DFT (r2SCAN) run on Hf₂ReRh (P4/mmm), with the lattice vectors of Hf₂MnRh finished: bulk modulus = 266 GPa
SevenNet-0 (machine-learned potential) run on InAlS₃ (Pm3̄m) (remark: without LO-TO splitting) finished: highest zone-center phonon frequency = 406 cm⁻¹
hybrid DFT (HSE06) run on CsTlIn2Cl4 (P2/m) (remark: doubtful) finished: hole mass (harmonic mean over directions) = 1.298 m_e
BEEF-vdW run on FeNi₂ (P3̄m1) finished: net magnetic moment = 1.3 μB per atom [lab value: FeNi2 (alloy, Fm-3m): saturation moment per atom = 1.444 μB (2 K, SQUID)]